Ga₃PSb₂ (P3m1), +4.5% [0001]/[112̄0] shear strain | LDA | lowest optical phonon frequency at Γ (imaginary shown as negative) 41.45 cm^-1
AuInSn (P4/nmm) | PBEsol (remark: without LO-TO splitting) | highest phonon wavenumber at q = 0 (without LO–TO splitting) 155 cm^-1
Ba₂CN₂O (R3̄m), lattice parameters set to Sr₂CN₂O values | HSE06 | theoretical smallest direct gap 3.767 eV
TiTa₂Si₂ (P4/mbm) | BLYP | near-Fermi-level density of states (DOS, window half-width ≈ 0.2 eV) 0.316 states/eV per atom
Cu3Au-type NbIr₃, +2% axial strain in the [110] direction | r2SCAN+D3(BJ)-ATM | near-Fermi-level density of states (DOS, window half-width ≈ 0.2 eV) 0.353 states/eV per atom | avg. Fermi velocity vF 6.496 10⁵ m/s | strain-induced change in total energy 9.967 meV per atom | stress along the uniaxial loading direction (positive for tension) 10.49 GPa
Ag₂MgSnS₃Se (Cm) | r2SCAN0 | theoretical smallest direct gap 2.460 eV
AgNCO (Cmcm), +1.6% equibiaxial strain in (010) | r2SCAN+D3(BJ) (remark: without LO-TO splitting) | highest phonon wavenumber at q = 0 (without LO–TO splitting) 2174 cm^-1
AgHgAsO₄ (I4̄) | mBJ | effective mass of electrons 0.55 mₑ
rubidium hexafluoroiridate(V) (RbIrF₆) (R3̄m) | HSE06 | formation energy per atom -1.99 eV per atom
KTlPdCl₃Br (Pm) | vdW-DF-cx | mean atomic volume 29.9 Å³ per atom
SrCuH₃ (Cmc2₁), at 10 GPa | PBEsol (remark: without LO-TO splitting) | highest phonon wavenumber at q = 0 (without LO–TO splitting) 1656 cm^-1
BaSrGa₄O₈ (F4̄3m) | r2SCAN+D4 | directionally averaged hole effective mass (harmonic mean) 2.170 mₑ | highest Γ-point phonon frequency of the simulation cell 737.3 cm^-1
stannite-type Cu₂CoGeSe₄ | AM05+SOC | magnetic moment per atom 0.00 μ_B/atom
Zr2NbSb (Ama2) | r2SCAN | near-Fermi-level density of states (DOS, window half-width ≈ 0.2 eV) 1.211 states/eV per atom
CuPd (P6̄m2) | RPA@r2SCAN | formation energy per atom -0.11 eV per atom; vs observed: CuPd (Pm-3m): formation enthalpy = -25.3 kJ/mol
Sc₄Ag₄AlGa₃ (Imm2) | r2SCAN+rVV10 | near-Fermi-level density of states (DOS, window half-width ≈ 0.4 eV) 0.603 states/eV per atom
Ta₂Ti (I4/mmm) | PBEsol | ρ 13.15 g cm⁻³ | mean nearest-neighbor separation 2.805 angstrom | unit-cell edge length a 3.288 angstrom | cell parameter along the c axis 9.577 angstrom | average distance from the Ti site to its 8 nearest neighbors 2.835 angstrom
In₄PN₃ (P4̄3m) | PET-OMat-S (machine-learned potential) | energy of mixing ΔE_mix (reference states: InP and InN, both in space group F4̄3m) 113.9 meV per atom
FeBe₃ (P4/mmm), -0.8% axial strain in the [110] direction | HSE06 (remark: not the ground state; doubtful: it relaxed to a cell whose proportions differ from the given one's by over 8%) | mean atomic volume 8.7 Å³ per atom
NaRbKSb (F4̄3m) | HSEsol | theoretical energy band gap 0.56 eV
Sc₃Ni₂Zn (P4/mmm), -2.4% equibiaxial strain in (100) | WC | near-Fermi-level density of states (DOS, window half-width ≈ 0.2 eV) 0.639 states/eV per atom
NaAgHgSiTe₄ (I4̄) | r2SCAN | theoretical smallest direct gap 1.039 eV
NaLi2Fe3O6 (C2/m) | PBEsol | theoretical energy band gap 0.00 eV
SiGe₂ (Imm2) | optB88-vdW | theoretical energy band gap 0.40 eV